AgNiFeF6 (P4/nmm) by r²SCAN+U → magnetic moment 0.00 μB/atom
cubic LiPrPtSn (F-43m) by the Hubbard-I limit (on PBEsol, with multiplets scaled to measurement) → f ion's valence in the Hubbard-I limit 3, energy to bring an electron from the filled bands into the f shell, in the Hubbard-I limit 3.1 eV